Compound & Symmetry & Case & Theory & Remark & Result & measured \\
\hline
Pb2SnSTe2 & Imm2, orthorhombic & - & r2SCAN+rVV10 & - & volume per atom 30.7 A^3/atom & - \\
PbZn3Se3Te & Pmm2 & - & DFT (LDA) & - & effective mass of electrons 0.25 mₑ & - \\
RbYTe2 & R3m, rhombohedral & - & PET-OMat-S (machine-learned potential) & - & arithmetic mean of the Voigt and Reuss shear moduli 15.04 GPa; Young's modulus (Voigt–Reuss–Hill average) 37.92 GPa; elastic stiffness c11 47.42 GPa; elastic stiffness c12 16.15 GPa; elastic stiffness c13 15.39 GPa; elastic stiffness c33 48.98 GPa & - \\
Ca2RhNiGe2 & P-4m2, tetragonal & - & hybrid DFT (HSE06) & without LO-TO splitting & highest-frequency Γ mode without LO–TO splitting 238 cm⁻¹ & - \\
Ga2B6N5P3 & P3m1, trigonal & - & GFN1-xTB (tight binding) & - & volume per atom 9.8 A^3/atom & - \\
Zn2HgSe2Te & Cm, monoclinic & strained +2.25% in shear between [100] and [010] & DFT (r2SCAN) & - & average nearest-neighbor distance 2.535 Å; minimum distance from Se to its nearest neighbors 2.458 Å; largest Se–ligand distance in the first coordination shell 2.626 Å & - \\
LaBrI2 & Cmcm & +3% biaxial strain in the (010) plane, other dimensions held & r2SCAN+D3(BJ) & without LO-TO splitting & highest-frequency Γ mode without LO–TO splitting 155 cm⁻¹ & - \\
Cs2SnTeO6 & R3 & - & r2SCAN+D3(BJ) & doubtful & direction-averaged hole mass m_h (harmonic mean) 6.844 mₑ & - \\
In2Ge2S7 & Fd-3m & - & DFT (r2SCAN) & - & crystal density 4.411 g/cm^3; average nearest-neighbor distance 2.454 Å; a 12.18 Å; avg. 1NN shell distance (S site) 2.448 Å & - \\
9R-BaRuO3 & R-3m & -3.6% uniaxial strain along [11-20], other dimensions held & hybrid DFT (HSE06) & doubtful: the average over energy may be far from the value at the Fermi level itself, and can even change the other way & average DOS within approximately ±0.4 eV of the Fermi level 0.348 states/eV per atom & - \\
MnPd3 & R-3m, rhombohedral & - & r2SCAN+rVV10 & - & volume per atom 14.6 A^3/atom & MnPd3 (I4/mmm): volume = 14.83 Å³/atom (diffraction) \\
Rb2AuF & R-3m, rhombohedral & - & r2SCAN-L & - & volume per atom 30.4 A^3/atom & - \\
LiCa2PSe & P4/mmm, tetragonal & biaxial ε_∥ = -3%, (001) plane & DFT-PBEsol & - & strain-induced change in total energy 20.35 meV per atom; mean in-plane normal stress in the tension-positive convention -4.562 GPa & - \\
InGa6Sb5As2 & R3m, rhombohedral & - & DFT (r2SCAN) & - & volume per atom 27.9 A^3/atom & - \\
CaAg2S4 & I41/a, tetragonal & - & revPBE0 & - & theoretical bandgap 0.96 eV & - \\
ErPdSb & F-43m & - & DFT (r2SCAN) & - & volume per atom 23.4 A^3/atom & - \\
YTiN2 & R-3m, rhombohedral & same cell size and shape as YHfN2 & optB88-vdW & - & theoretical bandgap 0.00 eV & - \\
Mg2TiGeSe6 & R3, rhombohedral & - & LAK & doubtful: it includes the strain energy of another functional's geometry & E_f -0.82 eV atom⁻¹ & - \\
Sb2SeSTe & Cc, monoclinic & - & DFT (LDA) & doubtful: it relaxed to a cell whose proportions differ from the given one's by over 8% & direction-averaged hole mass m_h (harmonic mean) 0.489 mₑ; arithmetic mean of the Voigt and Reuss shear moduli 13.14 GPa; Young's modulus (Voigt–Reuss–Hill average) 33.11 GPa; VRH Poisson's ratio 0.260; aggregate compressional wave velocity V_P 2.660 km s⁻¹ & - \\
Sc3BiSbTe & C2/c, monoclinic & - & PET-OMat-S (machine-learned potential) & - & S-wave velocity of the polycrystalline material 2.189 km s⁻¹; elastic-constant Debye temperature T_D 244.5 K & - \\
Ni6CoSb & P-6m2, hexagonal & - & DFT (LDA) & - & volume per atom 11.1 A^3/atom & - \\
Pb4SSe2Te & R3m, rhombohedral & - & DFT-PBEsol & - & volume per atom 28.9 A^3/atom & - \\
BaAu2HfSe3S & P1, triclinic & same cell size and shape as BaAg2HfSe3S & DFT (r2SCAN) & - & min. optical phonon freq. at Γ (imag. as negative) 34.69 cm⁻¹; relative permittivity ε_r (electronic contribution, averaged over directions) 7.179; zero-frequency electronic refractive index (directional average) 2.679 & - \\
Si3C & P3m1 & at 10 GPa & DFT (r2SCAN) & - & volume per atom 13.7 A^3/atom & - \\
Mg2Zn3SSe4 & R3m, rhombohedral & - & PET-OMat-S (machine-learned potential) & without LO-TO splitting & highest-frequency Γ mode without LO–TO splitting 324 cm⁻¹ & - \\
Zr2Sn & I4/mcm & - & DFT (LDA) & - & volume per atom 21.6 A^3/atom & - \\
SiSSe & Ima2, orthorhombic & P = 2 GPa & DD-r2SCANH & - & theoretical bandgap 3.71 eV & - \\
Ba2Cu2HfSe5 & C2/m, monoclinic & - & DFT-PBEsol & - & arithmetic mean of the Voigt and Reuss shear moduli 27.19 GPa; Young's modulus (Voigt–Reuss–Hill average) 69.45 GPa; highest phonon frequency at q = 0 for the cell used in the calculation 211.9 cm⁻¹; VRH Poisson's ratio 0.277; aggregate compressional wave velocity V_P 3.609 km s⁻¹; S-wave velocity of the polycrystalline material 2.004 km s⁻¹ & - \\
NaSr2SbO & P4/mmm, tetragonal & - & hybrid DFT (HSE06) & - & effective mass of electrons 0.19 mₑ & - \\
SrMgAl2 & R3m, rhombohedral & - & optB86b-vdW & - & average DOS within approximately ±0.2 eV of the Fermi level 0.647 states/eV per atom; Fermi velocity averaged over the Fermi surface 4.699 10⁵ m/s & - \\
HfSnO4 & Cmmm, orthorhombic & - & HLE17 & - & theoretical minimum direct band gap 2.790 eV & - \\
Sr4ZnCdBi4 & Cm, monoclinic & biaxial ε_∥ = +2.4%, (001) plane & PBE0 & doubtful & theoretical bandgap 0.78 eV & - \\